Computed values

PET-OMat-S (machine-learned potential) run on Nb10Pb7 (P-31m) finished: V/N = 22 Å^3/atom
PET-MAD-S 1.6 (machine-learned potential) run on InBi (P63/mmc) finished: V/N = 31 Å^3/atom; vs observed: InBi (P4/nmm): volume = 29.88 Å³/atom (diffraction)
HSEsol run on Ca5Mg (C2/m) (remark: doubtful: it relaxed to a cell whose proportions differ from the given one's by over 8%) finished: V/N = 39 Å^3/atom
DFT-PBEsol run on FeTlO3 (R-3) (remark: doubtful: it relaxed to a cell whose proportions differ from the given one's by over 8%) finished: V/N = 14 Å^3/atom; vs observed: FeTlO3 (Pnma): volume = 11.28 Å³/atom (diffraction)
DFT-PBEsol run on Sn4SSeTe2 (Cmmm), at 2 GPa finished: V/N = 27 Å^3/atom
revM06 run on rock-salt YN (Fm-3m), under biaxial strain of +1.6% in the (110) plane finished: V/N = 15 Å^3/atom; vs observed: unstrained YN (Fm-3m): volume = 14.50 Å³/atom (diffraction)
DFT-PBEsol run on ZrTi3N2 (Imma) finished: V/N = 13 Å^3/atom
r2SCAN+D3(BJ) run on CS2 (P42/mnm) finished: V/N = 27 Å^3/atom
PET-OMat-S (machine-learned potential) run on Y3FeSn (Pm-3m) finished: V/N = 27 Å^3/atom
DFT-PBEsol run on Ta2W2Ru (I4/mmm) finished: V/N = 16 Å^3/atom
SevenNet-0 (machine-learned potential) run on Sn5SSe4 (C2/m), at 3 GPa finished: V/N = 26 Å^3/atom
PET-OMat-S (machine-learned potential) run on Sr4Ru2CoNiSi4 (P1) finished: V/N = 24 Å^3/atom
HSE06+D3 run on SiSe2 (Ibam), at 6 GPa finished: V/N = 22 Å^3/atom; vs observed: SiSe2 (Ibam) at ambient pressure: volume = 28.28 Å³/atom (diffraction)
DFT-r2SCAN run on BaWPO6 (P312) finished: V/N = 14 Å^3/atom
DFT-PBEsol run on Y3CoZn2 (P4/mmm), at 3 GPa finished: V/N = 20 Å^3/atom
DFT-r2SCAN run on Mg2HgZnS4 (P3m1) finished: V/N = 23 Å^3/atom
DFT-PBEsol run on BaCuBiS3 (P21/m), -0.75% uniaxial strain along [010] finished: V/N = 24 Å^3/atom
PET-MAD-S 1.6 (machine-learned potential) run on TiPtS4 (I41md) finished: V/N = 19 Å^3/atom
rev-vdW-DF2 run on Ta2WMoSe8 (P-6m2), uniaxial strain ε = +0.8% along [11-20] finished: V/N = 21 Å^3/atom
EAM (force field) run on FeCoPdNi (P2/m) finished: V/N = 12 Å^3/atom
DFT-PBEsol run on Zn2CuGaSe4 (Pmm2) finished: V/N = 22 Å^3/atom
DFT-PBEsol run on Ba3CaTa4Ir4 (I4mm) finished: V/N = 26 Å^3/atom
DFT-PBEsol run on Pb4Zn4Se2Te3S3 (Pm) (remark: doubtful: the cells may differ in a second way, such as a distortion that only some of them made, so their differences needn't come from the stated change) finished: V/N = 26 Å^3/atom
DFT-PBEsol run on Mo3Ga2 (P4/mbm) finished: V/N = 15 Å^3/atom
DFT-r2SCAN run on ZnMg2S2Se (C2) finished: V/N = 19 Å^3/atom
DFT-r2SCAN run on AgCo4Ni3 (P3m1) finished: V/N = 12 Å^3/atom
DFT-r2SCAN run on Ir3NiSi2 (I-42d) finished: V/N = 14 Å^3/atom
DFT-PBEsol run on HfZrIr2Co2In2 (P-4m2) finished: V/N = 16 Å^3/atom
PET-OMAD-S+D3(BJ) (machine-learned potential) run on BTe3O3F15 (P63/m), -1.5% biaxial strain in the (0001) plane finished: V/N = 15 Å^3/atom; vs observed: unstrained BTe3O3F15 (P63/m): volume = 15.40 Å³/atom (diffraction)
r2SCAN+D3(BJ) run on 1T-MoS2 (P-3m1), at 2 GPa finished: V/N = 17 Å^3/atom; vs observed: MoS2 (R3m) at ambient pressure: volume = 17.68 Å³/atom (diffraction)
PET-OMAD-S (machine-learned potential) run on SrCaMg2Cu4 (P4/mmm), uniaxial strain ε = +2% along [100] finished: V/N = 19 Å^3/atom
DFT-PBEsol run on Sc4Po3Te (Pm-3m) finished: V/N = 26 Å^3/atom